We ran GGA-PBEsol on Fe3Sn2 (space group R-3m, #166) (+3% uniaxial strain parallel to [0001]) and found that its lattice constant a is 5.223 Å, its lattice constant c is 20.02 Å, its density is 8.530 g/cm³, its mean distance to the nearest neighbour is 2.564 Å, its shortest distance from Sn to its first shell of neighbours is 2.614 Å and its longest distance from Sn to its first shell of neighbours is 3.018 Å. In the lab, unstrained Fe3Sn2 (R-3m) shows a = 5.34, c = 19.8 Å.
When K3NiO2 (space group P4_2/mnm, #136) is calculated with GGA-PBEsol, the spin polarisation near the Fermi level is -98.17 % and the largest spin moment on one atom is 0.755 μB.
When La4CuAg2In (space group R-3m) is calculated with r²SCAN, the density of states within about 0.2 eV of the Fermi level is 0.847 states/eV per atom.
We ran r²SCAN on Ga6As3Sb2Bi (space group C2/m, #12) and found that its volume is 22 Å³ per atom.